First-principles data

When elpasolite Cs2F6NaY in Fm-3m, No. 225 is calculated with r²SCAN, the volume is 18.4 Å³/atom. When φ-AgIn2 is calculated with r²SCAN, the formation energy is -0.05 eV/atom. When a (331) slab of CdPt2Sb in Fm-3m, No. 225 is calculated with r²SCAN+rVV10, the surface energy is 0.82 J/m2. We ran r²SCAN+D4 on HfI6Li2 in R-3, No. 148 and found that its computed band gap is 2.51 eV. We ran r²SCAN+rVV10 on Ag2HgPbS3Se in Cm, No. 8 and found that its computed band gap is 0.00 eV. We ran r²SCAN on Li9Nb14S28 in P-1, No. 2 and found that its bulk modulus is 67 GPa. We ran r²SCAN on Ba3O9Sc4 in R-3m, No. 166 and found that its volume is 14.4 Å³/atom. We ran r²SCAN on Ba2CrO6Ta in P63/mmc, No. 194 and found that its density is 7.45 g/cm³, its energy above competing phases is -71 meV/atom and its cohesive energy is 6.38 eV/atom. We ran HSE on 4H-SrMnO3 in P63/mmc and found that its computed least direct gap is 3.54 eV. In the lab, SrMnO3 (4H hexagonal perovskite, P63/mmc) shows a band gap of 2.5 eV (film, UV-Vis transmission). We ran r²SCAN on the V_Si⁰ defect in ordered HoGe0.5Si0.5 in Amm2, No. 38 (remark: 4f moments left out) and found that its change of the net moment by a vacancy is 0.00 μB. When GeSc5Te5 in C2/m, No. 12 is calculated with r²SCAN+rVV10, the bulk modulus is 60 GPa. When N32Sr32TiV7 in P1, No. 1 is calculated with r²SCAN (remark: the magnetic order is undecided), the net magnetic moment is 0.01 μB/atom. When the (010) surface of Sc2ZrCo in Cmcm (slab: large) is calculated with r²SCAN, the adsorption energy of H by r2SCAN is -1.19 eV, the adsorption energy of N by r2SCAN is -3.07 eV and the adsorption energy of H less that of N by r2SCAN is 1.88 eV. When the (001) surface of ZnSn2As3 in Cc is calculated with r²SCAN, the surface energy is 0.08 J/m2. We ran the study of doping limits (r²SCAN, against HSE06's band edges) on Al2SiTe in I-42d, No. 122 and found that its n-type doping limit below the conduction-band bottom is 0.059 eV and its p-type doping limit above the valence-band top is 0.49 eV. We ran r²SCAN on a (100) slab of Al7Au4Y3 in C2/m, No. 12 and found that its work function is 3.65 eV. We ran r²SCAN on Hf2MgNi9 in R-3m, No. 166 and found that its largest atomic moment is 0.27 μB, its magnetisation is 0.10 T, its size of the spin polarisation at Fermi level is 74 % and its lead of parallel spins over the best other order is 6 meV per magnetic atom. We ran r²SCANh on Mg24S32SrZn7 in P-43m, No. 215 and found that its volume is 22.3 Å³/atom. When a (10-10) slab of C14 Co3Mo2Si (non-spin-polarized) is calculated with GGA-PBEsol, the surface energy is 3.29 J/m2. We ran r²SCAN on Ca2GaGeN in P21/m, No. 11 and found that its volume is 20.2 Å³/atom. When the V_Ba⁰ defect in Ag2Ba in P6/mmm, No. 191 is calculated with r²SCAN, the change of the net moment by a vacancy is 0.00 μB. When a (20-21) slab of CdHoMg in P-62m, No. 189 is calculated with r²SCAN, the surface energy is 1.08 J/m2. When C4Ga3Hf2 in P63/mmc, No. 194 is calculated with DFT-LDA, the formation energy is -0.16 eV/atom. When a (30-2) slab of La3Nd2Sn4 in P21/c, No. 14 is calculated with r²SCAN+rVV10, the work function is 3.18 eV.